First-principles data

formula  symmetry  case  functional  remark  result  lab value
rhombohedral BiSbTe₃  R3m  under uniaxial strain of +0.75% in the [11̄00] direction  PET-OMat-S+D3(BJ) (machine-learned potential)  -  mean atomic volume 33.0 Å3/atom  -
hexagonal SnSi₂C₃  P6₃mc  -  DFT (r2SCAN)  -  polycrystalline transverse sound velocity 5.474 km/s; Debye temperature derived from elastic moduli 781.8 K  -
cubic rubidium chromium sulfide (Rb₄CrS₄)  P4̄3m  -  PET-OMat-S (machine-learned potential)  -  compression modulus 12 GPa  -
tetragonal titanium vanadium oxide (TiVO₄)  I4̄m2  -  DFT (PBEsol)  -  N(E) within ~0.2 eV of E_F 0.516 states/eV per atom; spin polarisation of the electronic states near the Fermi level 88.98 %; largest atomic spin magnetic moment 0.723 μB  -
cubic iridium monosilicide (IrSi)  P2₁3  -  DFT-LDA  -  minimum optical phonon frequency ω_min at the Γ point (imaginary modes negative) 119.0 cm-1  -
gallium monophosphide (GaP)  -  2D form  r2SCAN+D4  -  ionization potential (IP) 5.53 eV  -
rhombohedral sodium tantalum nitride (NaTaN₂)  R3̄m  -  PET-OMat-S (machine-learned potential)  -  mean atomic volume 12.2 Å3/atom  -
ordered PtS₀.₅Se₁.₅  -  2D form, ε_biax = -1% in plane  DFT (PBEsol)  -  strain energy E_s 2.561 meV atom⁻¹; mean normal membrane stress (tension positive) -1.025 N/m  -
anatase TiO2  I41/amd  -3% biaxial strain in the (110) plane  DFT-LDA  -  mean atomic volume 10.8 Å3/atom  unstrained TiO2 (I41/amd): volume = 12.01 Å³/atom (diffraction)
orthorhombic NaZnHCl₂  Pmmm  -  DFT (PBE)  -  hole effective mass (harmonic mean over directions) 1.266 m_0  -
trigonal ordered In₀.₂₅Ga₀.₇₅Te₀.₅Se₀.₅  P3m1  biaxial ε_∥ = -1.6%, (0001) plane  vdW-DF-cx  -  strain energy E_s 4.357 meV atom⁻¹; average in-plane stress (tensile positive) -1.453 GPa  -
Si3Sb4  P63/m  -  DFT (PBE)  -  enthalpy of formation 0.37 eV/atom  -
orthorhombic TaCrCN  Pmm2  -  DFT (PBE)  -  mean atomic volume 9.8 Å3/atom  -
rhombohedral cobalt nickel titanium oxide (CoNiTi₂O₆)  R3  -  DFT (PBEsol)  not the ground state  mean atomic volume 9.9 Å3/atom  -
tetragonal CrNbCN  P4/mmm  -  DFT (PBE)  not the ground state  volumetric mass density 6.937 g/cm^3; mean NN distance 2.130 angstrom; unit-cell parameter a 3.099 angstrom; c 4.261 angstrom; average Cr-site bond length (6 nearest neighbors) 2.171 angstrom  -
KNaZn2F6  Fm-3m  at 3 GPa  HSE03  -  calculated bandgap energy 5.59 eV  -